Computed values

| crystal | symmetry | system | method | remark | result | lab value |
|---|---|---|---|---|---|---|
| Ni$_{3}$Ga$_{2}$Sn$_{2}$ intermetallic | Cm, no. 8 | - | PW91 | doubtful: it includes the strain energy of another functional's geometry | formation energy -0.25 eV per atom | - |
| iron carbide (Fe$_{3}$C) | Pnma, no. 62 | -0.8% isotropic strain within the (001) plane | DFT (PBEsol) | - | density of states within about 0.4 eV of the Fermi level 0.989 states/eV per atom; spin polarisation near the Fermi level -4.56 %; largest spin moment on one atom 1.793 μB; energy relative to the unstrained cell 1.523 meV/atom; mean in-plane stress, positive in tension -2.997 GPa | - |
| ordered Hf$_{0.5}$Zr$_{0.5}$Si$_{2}$N$_{4}$ | Pm, no. 6 | - | PET-OMAD-S (machine-learned potential) | without LO-TO splitting | highest zone-center phonon frequency 1004 cm⁻¹ | - |
| SrTiO3 | P4mm | - | DFT (PBE) | - | volume 12.4 Å³ per atom | SrTiO3 (Pm-3m): volume 11.91 Å³/atom (diffraction) |
| silver arsenide (Ag$_{3}$As) | Pmm2, no. 25 | - | r2SCAN meta-GGA | - | lattice constant a 2.988 Å; lattice constant b 4.693 Å; lattice constant c 5.106 Å; density 9.243 g/cm³; mean distance to the nearest neighbour 2.873 Å; shortest distance from As to its first shell of neighbours 2.864 Å | - |
| Na$_{5}$PH$_{2}$ | P4/mmm, no. 123 | - | PET-OMat-S+D3(BJ) (machine-learned potential) | - | elastic constant C11 42.30 GPa; elastic constant C12 5.92 GPa; elastic constant C13 2.63 GPa; elastic constant C33 10.38 GPa; elastic constant C44 -8.83 GPa | - |
| ordered Ga$_{0.5}$Al$_{0.5}$N | P3m1, no. 156 | +1% (0001) biaxial strain, out-of-plane dimension fixed | DFT (PBEsol) | - | mean distance to the nearest neighbour 1.920 Å; shortest distance from Al to its first shell of neighbours 1.906 Å; longest distance from Al to its first shell of neighbours 1.921 Å | - |
| lithium cobalt fluoride (Li$_{3}$CoF$_{6}$) | R$\bar{3}$, no. 148 | - | DFT (PBE) | - | volume 10.4 Å³ per atom | - |
| MAX-phase Ta$_{2}$GaC | - | -1% [0001] uniaxial strain | PET-MAD-S 1.6 (machine-learned potential) | - | volume 14.1 Å³ per atom | - |
| SnSi3 | Fmm2 | +1.5% biaxial strain in the (010) plane | DFT (PBEsol) | - | volume 24.9 Å³ per atom | - |
| CaF2-type chromium dioxide | - | - | PW91 | doubtful: it includes the strain energy of another functional's geometry | formation energy -1.75 eV per atom | CrO2 (P42/mnm): formation enthalpy -585 kJ/mol |
| potassium lead tin iodide (K$_{2}$PbSnI$_{6}$) | P4/mmm, no. 123 | - | DFT (PBE) | - | density 3.827 g/cm³; mean distance to the nearest neighbour 3.398 Å; lattice constant a 6.325 Å; lattice constant c 12.64 Å; mean distance from the K site to its 12 nearest neighbours 4.472 Å | - |